Calculated properties

When Fe3B in I-42m (-1.5% biaxial strain in the (001) plane) is calculated with PBEsol, the strain perpendicular to the (001) plane is 1.029 %.
We ran r2SCAN on Al4InN7Sc2 in R3m (+1% biaxial strain parallel to (0001)) and found that its V/N is 12 Å^3/atom.
When CaO4U in R-3m is calculated with HSE06, the calculated smallest valence-to-conduction band gap at the same k-point is 4.170 eV and the orientationally averaged effective hole mass (harmonic average) is 1.668 m_0.
We ran r2SCAN on paramontroseite vanadium dioxide and found that its V/N is 11 Å^3/atom. As measured, it has a volume of 11.21 Å³/atom (diffraction).
We ran SevenNet-l3i5+D3(BJ) (machine-learned potential) on CsN2O8Ta in C2/m and found that its formation energy from the elements is -1.0 eV/atom.
We ran r2SCAN on Ni3Si in Pm-3m (-2% biaxial strain in the (110) plane) and found that its V/N is 10 Å^3/atom.
When PbPt7 in Fm-3m is calculated with OFR2, the V/N is 16 Å^3/atom.
When Ca3CePd4 in P4/mmm is calculated with PBEsol, the formation energy from the elements is -0.6 eV/atom.
When C6Nb2Si3W in P3m1 ([11-20], [0001] shear strain component = +2.25%) is calculated with r2SCAN, the average DOS within approximately ±0.4 eV of the Fermi level is 0.366 states/eV per atom, the energy relative to the unstrained structure is 1.134 meV atom⁻¹ and the shear stress component is 1.344 GPa.
When Cl6CrCs2In in Fm-3m (lattice fixed to that of Cs2InCrBr6) is calculated with r²SCAN50, the calculated energy gap is 5.6 eV.
When Mo2NbW4 in Cm is calculated with r2SCAN, the minimum first-shell distance around W is 2.712 angstrom and the longest W bond length in the first coordination shell is 3.237 angstrom.
When Ca3Au2Hg2Sb4 in P-3m1 is calculated with r2SCAN, the calculated energy gap is 0.0 eV.
When Mo2S6Ti in Cm is calculated with rev-vdW-DF2, the average DOS within approximately ±0.2 eV of the Fermi level is 0.416 states/eV per atom.
When LuCoGaO4 in Cm (at 12 GPa) is calculated with vdW-DF-cx, the largest local spin magnetic moment μ_spin is 2.335 μB.
We ran PBEsol+SOC on O6RuSr2Zr in Fm-3m and found that its magnetic moment per atom is 0.2 μB/atom.
When FeGeSn2Sr in I4mm is calculated with r2SCAN, the calculated energy gap is 0.0 eV.
We ran HLE17 on SSb2Te2 in P2/m ([010] axis strained uniaxially by +1%) and found that its strong optical absorption onset E_onset at 10 μm⁻¹ is 1.104 eV, its reflectance R at λ = 589 nm is 61.53 %, its optical constant n at 589 nm is 5.225, its k at 589 nm is 3.947, its optical constant n at 193 nm is 1.138 and its k at 193 nm is 1.383.
When Cu5Pt3 in I-4m2 is calculated with EAM (force field) (remark: without LO-TO splitting), the highest Γ-point phonon frequency is 253 cm⁻¹.
When AgF6Zr in Fm-3m is calculated with PBEsol, the average DOS within approximately ±0.2 eV of the Fermi level is 0.702 states/eV per atom.
We ran MACE-MPA-0 (machine-learned potential) on Hf2Zr2Al3 in P6/mmm (-1% biaxial strain in the (0001) plane) and found that its V/N is 19 Å^3/atom.
When C12H8Br2AuN4 in P-1 (at 2.5 GPa) is calculated with rVV10, the calculated energy gap is 0.0 eV.
When Hf2OZr in Cc (+0.5% biaxial strain parallel to (001)) is calculated with r2SCAN, the longest O bond length in the first coordination shell is 2.279 angstrom and the strain perpendicular to the (001) plane is -0.351 %.
When W2MoTe6 in P-6m2 is calculated with HSE06, the calculated energy gap is 1.3 eV.
We ran PBEsol on MoN4Nb3 in P-6m2 (+0.5% biaxial strain parallel to (0001)) and found that its V/N is 10 Å^3/atom.